DFT results

[PET-MAD-S 1.6+D3(BJ) (machine-learned potential)] ordered Cs0.5Na2.5Bi in P3m1, No. 156: heat of formation = -0.50 eV/atom
[SG4] Al4CuPt in C2/m, No. 12 (remark: doubtful: it includes the strain energy of another functional's geometry): heat of formation = -0.48 eV/atom
[r2SCAN+D3(BJ)] Bi5Sb3S12 in Pm, No. 6: heat of formation = -0.45 eV/atom
[r²SCAN] ordered SnSe0.25S0.75Te in Cm, No. 8 (remark: doubtful: it includes the strain energy of another functional's geometry): heat of formation = -0.26 eV/atom
[GGA-PBEsol] Cu2Ni2Co3Ru in P-1, No. 2: heat of formation = 0.16 eV/atom
[PET-MAD-S 1.6 (machine-learned potential)] CuAu3Hf2 in P4mm, No. 99: heat of formation = -0.46 eV/atom
[r²SCAN] NbTi5HfN7 in Imm2, No. 44: heat of formation = -1.81 eV/atom
[LDA] Sn2SbAsSTe4 in C2/m (remark: doubtful: it includes the strain energy of another functional's geometry): heat of formation = -0.21 eV/atom
[GGA-PBEsol] In2Ga2N3As in P3m1: heat of formation = -0.09 eV/atom
[HSE] Pt2AgCu4 in R3m (remark: doubtful: it includes the strain energy of another functional's geometry): heat of formation = -0.09 eV/atom
[BEEF-vdW] ScS in P6_3/mmc, No. 194 (remark: doubtful: it includes the strain energy of another functional's geometry): heat of formation = -1.92 eV/atom; vs experimental value: ScS (Fm-3m): formation enthalpy -413 kJ/mol (powder, 298 K, mass-loss Knudsen effusion)
[HSE] Bi2MnSc6 in P-62m, No. 189: heat of formation = -0.29 eV/atom
[MS0] Zn3HgGe2Te8 in C2 (remark: doubtful: it includes the strain energy of another functional's geometry): heat of formation = -0.21 eV/atom
[TM] Fe5Co3 in Im-3m (remark: doubtful: it includes the strain energy of another functional's geometry): heat of formation = -0.10 eV/atom
[SevenNet-0 (machine-learned potential)] SnCu2TeS2 in Cc, No. 9: heat of formation = -0.26 eV/atom
[PET-OMat-S (machine-learned potential)] Cu3Ag in Imma, No. 74: heat of formation = 0.07 eV/atom
[r²SCAN] V3PO7 in R3m, No. 160: heat of formation = -2.58 eV/atom
[HSE] Al6CuNi2Rh3 in C2/m, No. 12 (remark: doubtful: it includes the strain energy of another functional's geometry): heat of formation = -0.92 eV/atom
[GGA-PBEsol] vacancy-ordered double perovskite TiRb2Br6: heat of formation = -1.65 eV/atom; vs experimental value: formation enthalpy -1505 kJ/mol (powder, 298.15 K, National Bureau of Standards evaluation of solution calorimetry)
[GGA-PBEsol] NbHf8C6 in C2/m, No. 12: heat of formation = -0.81 eV/atom
[SCAN] Al4Mo2Sc in I4/mmm, No. 139 (remark: doubtful: it includes the strain energy of another functional's geometry): heat of formation = -0.41 eV/atom
[PET-MAD-S 1.6 (machine-learned potential)] AuAgNb10 in C2/m, No. 12: heat of formation = 0.04 eV/atom
[HSE06+D3(BJ)] Mo2NbSSe5 in Cm, No. 8, 2D form, 1 ML (remark: doubtful: it includes the strain energy of another functional's geometry): heat of formation = -0.69 eV/atom
[MACE-MPA-0 (machine-learned potential)] ordered Mg0.5Zn0.5Si0.5Ge0.5O3 in Cm, No. 8: heat of formation = -2.11 eV/atom